{"formula": "TiMo3Se2Te6", "sg": "P3m1", "case": "-2% uniaxial strain along [1-100]", "xc": "mBEEF", "DOS within ~0.4 eV of EF [states/eV per atom]": 0.267}
{"formula": "Mg5ZnO6", "sg": "P-6m2, #187", "case": "+1% biaxial strain in the (11-20) plane", "xc": "LAK", "calculated lowest direct band-gap energy E_dir [eV]": 3.590}
{"formula": "W3GeSi2", "sg": "P4/mmm, #123", "xc": "PET-MAD-S 1.6 (machine-learned potential)", "lowest zone-center optical phonon frequency (negative if imaginary) [cm⁻¹]": 90.47}
{"formula": "CdHgS2", "sg": "R3m", "xc": "DFT (PBEsol)", "remark": "doubtful: the gap is so narrow that the bands may be crossed or inverted", "calculated band gap Eg [eV]": 0.05}
{"formula": "LaRu2P2", "sg": "I4/mmm, #139", "xc": "PET-OMat-S (machine-learned potential)", "remark": "without LO-TO splitting", "maximum zone-center phonon frequency (no LO-TO splitting) [cm⁻¹]": 373}
{"formula": "Nb5Zn", "sg": "P-62m, #189", "xc": "r2SCAN meta-GGA", "formation energy per atom [eV per atom]": 0.21}
{"formula": "MgHg2ZnTe4", "sg": "R3m, #160", "xc": "HSE06 hybrid DFT", "electron band mass [m0]": 0.06}
{"formula": "Sc2SbP", "sg": "P6_3/mmc, #194", "xc": "r2SCAN meta-GGA", "formation energy per atom [eV per atom]": -1.40}
{"formula": "Ga2PN", "sg": "P4/mmm, #123", "case": "+2.4% biaxial strain in the (001) plane", "xc": "DFT (PBEsol)", "lowest zone-center optical phonon frequency (negative if imaginary) [cm⁻¹]": -258.0}
{"formula": "Ba", "sg": "Im-3m", "case": "-1.5% biaxial strain in the (001) plane", "xc": "HSE06 hybrid DFT", "V/N [Å^3/atom]": 66.2, "observed": "unstrained Ba (Im-3m): volume = 62.50 Å³/atom (5 K, diffraction)"}
{"formula": "NiSbTe", "sg": "P3m1, #156", "xc": "optB88-vdW", "lowest zone-center optical phonon frequency (negative if imaginary) [cm⁻¹]": 93.46}
{"formula": "Hf6TeSe3", "sg": "Amm2", "case": "+1.5% biaxial strain in the (001) plane, other dimensions held", "xc": "optB88-vdW", "DOS within ~0.2 eV of EF [states/eV per atom]": 0.373}
{"formula": "Nb3Rh", "sg": "Fm-3m, #225", "xc": "r2SCAN meta-GGA", "ρ(300 K) [micro-ohm cm]": 21.8}
{"formula": "WTiGe2", "sg": "P-6m2, #187", "xc": "DFT (PBEsol)", "product of resistivity and electron mean free path, averaged over directions [10⁻¹⁶ Ω m²]": 12.07, "basal-plane resistivity scaling figure of merit (ρ0λ) [10⁻¹⁶ Ω m²]": 9.501, "c-axis resistivity–mean free path product [10⁻¹⁶ Ω m²]": 26.34, "Poisson's ratio (Voigt–Reuss–Hill average)": 0.292, "polycrystalline longitudinal sound velocity [km s⁻¹]": 5.261, "polycrystalline shear wave velocity [km s⁻¹]": 2.854}
{"formula": "Mo3Pb", "sg": "Pm-3n, #223", "case": "on the lattice of Mo3Sn", "xc": "r2SCAN+SOC", "DOS within ~0.2 eV of EF [states/eV per atom]": 0.587}
{"formula": "Ca2AlSbO6", "sg": "C2/m", "xc": "HSE06 hybrid DFT", "lowest zone-center optical phonon frequency (negative if imaginary) [cm⁻¹]": 70.62}
{"formula": "Sr2Au3Ge", "sg": "R-3m, #166", "xc": "MACE-MPA-0 (machine-learned potential)", "bulk modulus B0 [GPa]": 50}
{"formula": "InGaBAs3", "sg": "Cm, #8", "case": "on the lattice of InGaBP3", "xc": "r2SCAN meta-GGA", "calculated band gap Eg [eV]": 0.41}
{"formula": "KAuF4", "sg": "I4/mcm, #140", "xc": "HSE06 hybrid DFT", "calculated band gap Eg [eV]": 4.77}
{"formula": "CaSc2Au3", "sg": "P4/mmm, #123", "xc": "r2SCAN meta-GGA", "formation energy per atom [eV per atom]": -0.86}
{"formula": "SrAu2Si2", "sg": "I4/mmm, #139", "xc": "PET-MAD-S 1.6 (machine-learned potential)", "lowest zone-center optical phonon frequency (negative if imaginary) [cm⁻¹]": 48.65}
{"formula": "Zr2AlN", "sg": "R3m, #160", "case": "on the lattice of Zr2GaN", "xc": "r2SCAN meta-GGA", "ρ(300 K) [micro-ohm cm]": 25.4}
{"formula": "Ba3SrZn2S6", "sg": "Cm, #8", "xc": "HISS", "calculated lowest direct band-gap energy E_dir [eV]": 3.497}
{"formula": "V5Ni", "sg": "P2/m, #10", "case": "+1.5% biaxial strain in the (001) plane, other dimensions held", "xc": "r2SCAN meta-GGA", "lowest zone-center optical phonon frequency (negative if imaginary) [cm⁻¹]": 137.4}